Simulation summary

With PW91, we obtain for InYSb2N4 (space group Pmm2) (remark: doubtful: it includes the strain energy of another functional's geometry) a formation energy per atom of 0.0 eV per atom.
Calculations on GeSb2Se4 (space group I-4m2, No. 119) with DFT-LDA (remark: doubtful: it includes the strain energy of another functional's geometry) yield a formation energy per atom of -0.2 eV per atom.
With SevenNet-0 (machine-learned potential), we obtain for HfO6Pb2Ru (space group C2/m, No. 12) a formation energy per atom of -1.8 eV per atom.
Calculations on ordered AlAs0.5Sb0.5 (space group R3m, No. 160) with GGA-PBE (remark: doubtful: it includes the strain energy of another functional's geometry) yield a formation energy per atom of -0.3 eV per atom.
Calculations on ordered Hf0.25Zr0.25Ti0.5O2 (space group Pm, No. 6) with r2SCAN meta-GGA yield a formation energy per atom of -3.5 eV per atom.
With GGA-PBEsol, we obtain for HfO6Si2 (space group C222, No. 21) a formation energy per atom of -2.9 eV per atom.
With GGA-PBEsol, we obtain for SnTe4Zr (space group I-4, No. 82) a formation energy per atom of -0.2 eV per atom.
With GGA-PBEsol, we obtain for CaLa2Te4 (space group I-42d, No. 122) a formation energy per atom of -1.6 eV per atom.
With SevenNet-0 (machine-learned potential), we obtain for Ba2O9SrZr3 (space group Cmmm, No. 65) a formation energy per atom of -3.3 eV per atom.
With SevenNet-0 (machine-learned potential), we obtain for RuNi6Al (space group P4/mmm) a formation energy per atom of -0.2 eV per atom.
With GGA-PBE, we obtain for cubic perovskite CaO3Ti a formation energy per atom of -3.1 eV per atom. In the lab, CaO3Ti (perovskite, Pnma) shows a formation enthalpy of -1658.5 kJ/mol (298 K).
With r2SCAN meta-GGA, we obtain for Au3InPd (space group P3m1, No. 156) a formation energy per atom of -0.1 eV per atom.
Calculations on HgPbS2 (space group P-4m2, No. 115) with r2SCAN meta-GGA yield a formation energy per atom of -0.3 eV per atom.
With SevenNet-l3i5 (machine-learned potential), we obtain for Al3As3GaIn2Sb3 (space group Cm, No. 8) a formation energy per atom of -0.2 eV per atom.
Calculations on ordered Ba0.5Sr0.5Hf0.5Zr0.5O3 (space group P4/nmm, No. 129) with GGA-PBE (remark: doubtful: it includes the strain energy of another functional's geometry) yield a formation energy per atom of -3.3 eV per atom.
With GGA-PBEsol, we obtain for Mn2GaAlIn2 (space group P4mm) (remark: not the ground state) a formation energy per atom of 0.0 eV per atom.
With GGA-PBEsol, we obtain for ordered Zr0.5Ti0.5S2 (space group R-3m, No. 166) a formation energy per atom of -1.2 eV per atom.
Calculations on Ge3C5 (space group P-43m) with LAK yield a formation energy per atom of 0.7 eV per atom.
With GGA-PBEsol, we obtain for TaSiC2 (space group Pmm2) a formation energy per atom of 0.4 eV per atom.
Calculations on ordered Hf0.5Ti0.5SiO4 (space group I-4m2, No. 119) with GGA-PBE (remark: doubtful: it includes the strain energy of another functional's geometry) yield a formation energy per atom of -2.9 eV per atom.
Calculations on Cu2Sc (space group I4/mmm, No. 139) with r2SCAN meta-GGA yield a formation energy per atom of -0.2 eV per atom.
Calculations on L12 MnPd3 (space group Pm-3m, No. 221) with r2SCAN meta-GGA yield a formation energy per atom of -0.4 eV per atom.
With PBEsol+D3(BJ), we obtain for Hg6SSe3Te2 (space group P3m1, No. 156) (remark: doubtful: it includes the strain energy of another functional's geometry) a formation energy per atom of -0.1 eV per atom.
Calculations on AsO3Tl3 (space group R3m, No. 160) with DFT-LDA (remark: doubtful: it includes the strain energy of another functional's geometry) yield a formation energy per atom of -0.9 eV per atom.
With GGA-PBE, we obtain for Ag2H2OSe (space group Pm, No. 6) (remark: doubtful: it includes the strain energy of another functional's geometry) a formation energy per atom of -0.2 eV per atom.
Calculations on B2Fe3Pd (space group Fmm2, No. 42) with PET-OMat-S (machine-learned potential) yield a formation energy per atom of -0.1 eV per atom.
With GGA-PBEsol, we obtain for FeNi (space group Pm-3m, No. 221) (remark: doubtful: it includes the strain energy of another functional's geometry) a formation energy per atom of 0.1 eV per atom.
Calculations on Sn3Zr5 (space group P63/mcm, No. 193) with GGA-PBEsol yield a formation energy per atom of -0.7 eV per atom. When it is measured, the formation enthalpy is -569.6 kJ/mol (direct synthesis calorimetry).
With r2SCAN meta-GGA, we obtain for ordered NaZnAs0.25P0.75 (space group P-43m, No. 215) a formation energy per atom of -0.4 eV per atom.
With PBEsol+D3(BJ), we obtain for InGa2AlO6 (space group R3) (remark: doubtful: it includes the strain energy of another functional's geometry) a formation energy per atom of -2.2 eV per atom.
Calculations on Mo3Ir (space group Pm-3n) with DFT-LDA (remark: doubtful: it includes the strain energy of another functional's geometry) yield a formation energy per atom of -0.1 eV per atom.
With PBE+D3(BJ), we obtain for CPbSnV (space group Pmm2, No. 25) a formation energy per atom of 0.7 eV per atom.